DFT results

Compound; Symmetry; Case; Theory; Remark; Result; experimental value
TaMoN2; P-6m2; at a pressure of 2 GPa; DFT (PBE); -; change in volume -0.592 %; -
PtHg3Se3Te; P4/mmm; -; PET-OMat-S (machine-learned potential); -; formation energy 0.03 eV/atom; -
Fe5Ni; Cmmm; +1.5% biaxial strain in the (001) plane, other dimensions held; DFT (PBE); -; "mean distance to the nearest neighbour 2.495 Å; shortest distance from Ni to its first shell of neighbours 2.500 Å; longest distance from Ni to its first shell of neighbours 2.519 Å"; -
Fe2CoPd; P4/mmm; -2.4% isotropic strain within the (001) plane; DFT (PBE); -; magnetic moment 1.88 μB/atom; -
Hg3SeTe2; P3m1; -2.4% uniaxial strain parallel to [0001]; PET-OMAD-S (machine-learned potential); -; volume 32.4 Å³/atom; -
IrMn; P4/mmm; +1.5% uniaxial strain parallel to [110]; DFT (PBEsol); -; "density of states within about 0.2 eV of the Fermi level 0.967 states/eV per atom; mean Fermi velocity 4.908 10⁵ m/s; spin polarisation near the Fermi level 13.71 %"; -
ordered Hf0.75Zr0.25O2; Amm2; -; PET-OMAD-S (machine-learned potential); -; volume 10.9 Å³/atom; -
1T-PtSe2; P-3m1; +1% biaxial strain in the (0001) plane; r2SCAN meta-GGA; -; "density of states within about 0.2 eV of the Fermi level 0.196 states/eV per atom; mean Fermi velocity 4.775 10⁵ m/s"; -
Ta4PBr; P4mm; -; MACE-MPA-0 (machine-learned potential); -; bulk modulus 59 GPa; -
Hg4S2SeTe; P1; P1 atomic arrangement with 58% mixed pairs; Stillinger-Weber (force field); -; bulk modulus 56 GPa; -
TiSn3S4Se4; P3m1; +2% uniaxial strain parallel to [0001]; PBE+D3(BJ); -; "lattice constant a 3.674 Å; lattice constant c 24.08 Å; density 5.003 g/cm³; mean distance to the nearest neighbour 2.600 Å; shortest distance from Sn to its first shell of neighbours 2.583 Å; longest distance from Sn to its first shell of neighbours 2.686 Å"; -
Al2PSb; R-3m; -; revPBE+D3(BJ); -; density of states at the Fermi level 0.348 states/eV per atom; -
Mg3Pb2SiCl18; -; sheet; r2SCAN meta-GGA; -; ionization potential 8.29 eV; -
Cs2TlNiF6; Fm-3m; -; PET-OMat-S (machine-learned potential); -; lowest optical phonon at the zone centre (negative if imaginary) 66.17 cm⁻¹; -
Y3Sc2GaN6; P2/m; -; r2SCAN meta-GGA; -; hole mass (harmonic mean over directions) 0.429 m_e; -
NaLi2Bi3S6; C2/m; +3% isotropic strain within the (010) plane; DFT (PBE); -; computed band gap 1.40 eV; -
ReMoO6; P4/mmm; -; PET-OMat-S (machine-learned potential); without LO-TO splitting; highest zone-center phonon 724 cm-1; -
ordered Ru2Ge0.5Si0.5; P-6m2; -; DFT (PBEsol); -; magnetic moment 0.21 μB/atom; -
Bi2RuAlO6; P4/mmm; -; r2SCAN meta-GGA; -; "density of states within about 0.2 eV of the Fermi level 0.203 states/eV per atom; spin polarisation near the Fermi level -66.52 %; largest spin moment on one atom 0.946 μB"; -
NaReO4; I41/a; -; PBEsol+U; -; hole mass (harmonic mean over directions) 2.872 m_e; -
WReSe2Te2; P3m1; -; LDA+SOC; -; density of states within about 0.2 eV of the Fermi level 0.502 states/eV per atom; -
ordered Ga0.5Al0.5N; Cm; -; DFT (PBE); -; electron effective mass 0.24 m_e; -
LaB6; Pm-3m; at a pressure of 2 GPa; MACE-MPA-0 (machine-learned potential); -; volume 10.3 Å³/atom; LaB6 (Pm-3m) at ambient pressure: volume 10.26 Å³/atom (diffraction)
NiCoB; Fmmm; -; DFT-LDA; -; "density of states within about 0.2 eV of the Fermi level 0.860 states/eV per atom; spin polarisation near the Fermi level -13.22 %; largest spin moment on one atom 0.526 μB"; -